{"compound": "tetragonal VFe3N", "space_group": "P4/mmm", "system": "-1.5% biaxial strain in the (110) plane", "method": "PBEsol", "remark": "doubtful", "computed bandgap [eV]": 0.0}
{"compound": "orthorhombic Ti4CN3", "space_group": "Cmmm", "method": "GFN1-xTB (tight binding)", "average volume per atom [Å³/atom]": 9}
{"compound": "monoclinic InGaAl2As3Sb", "space_group": "P21", "system": "at 3 GPa", "method": "PBEsol", "lattice parameter a [angstrom]": 5.806, "lattice constant b [angstrom]": 5.796, "unit-cell parameter c [angstrom]": 11.60, "calculated density [g/cm3]": 4.978, "nearest-neighbor distance averaged over all atoms [angstrom]": 2.468, "shortest Al–X distance (X in the first shell) [angstrom]": 2.419}
{"compound": "rhombohedral ZnHfP2", "space_group": "R3m", "system": "at 1 GPa", "method": "PBE", "computed bandgap [eV]": 0.5}
{"compound": "zincblende GaAs", "method": "PBEsol", "calculated density [g/cm3]": 5.290, "nearest-neighbor distance averaged over all atoms [angstrom]": 2.452, "lattice parameter a [angstrom]": 5.663, "average distance from the As site to its 4 nearest neighbors [angstrom]": 2.452, "measured": "density = 5.3 g/cm³ (298 K), a = 5.65 Å (300 K)"}
{"compound": "tetragonal InP", "space_group": "I4/mcm", "method": "PET-OMAD-S (machine-learned potential)", "average volume per atom [Å³/atom]": 20, "measured": "InP (F-43m): volume = 25.03 Å³/atom (diffraction)"}
{"compound": "Cd2ZnN2", "space_group": "I4/mmm", "system": "+1.5% uniaxial strain along [110]", "method": "PBEsol", "lattice parameter a [angstrom]": 3.387, "unit-cell parameter c [angstrom]": 12.67, "calculated density [g/cm3]": 7.274, "nearest-neighbor distance averaged over all atoms [angstrom]": 2.055, "shortest Zn–X distance (X in the first shell) [angstrom]": 1.838, "longest Zn bond length in the first coordination shell [angstrom]": 1.838}
{"compound": "InScN2", "space_group": "P3m1", "method": "PBEsol", "G_VRH [GPa]": 47.06, "Young's modulus (Voigt–Reuss–Hill average) [GPa]": 126.9, "C11 [GPa]": 224.9, "C12 [GPa]": 124.2, "C13 [GPa]": 106.6}
{"compound": "rhombohedral NaLiClBr", "space_group": "R3m", "system": "-0.75% uniaxial strain along [0001]", "method": "PBE", "conduction-band effective mass [m_0]": 0.39}
{"compound": "trigonal Cd3S2Se", "space_group": "P3m1", "system": "-3% biaxial strain in the (10-10) plane", "method": "PET-OMAD-S (machine-learned potential)", "strain energy [meV/atom]": 10.81, "⟨σ_∥⟩ (tension positive) [GPa]": -2.226}
{"compound": "ZrTi3O8", "space_group": "P1", "system": "+1% biaxial strain in the (001) plane", "method": "PBE", "average volume per atom [Å³/atom]": 13}
{"compound": "orthorhombic FeGe2", "space_group": "Fmmm", "system": "+4.5% shear strain between [100] and [001]", "method": "SevenNet-0 (machine-learned potential)", "strain energy [meV/atom]": -0.093, "τ [GPa]": -0.035}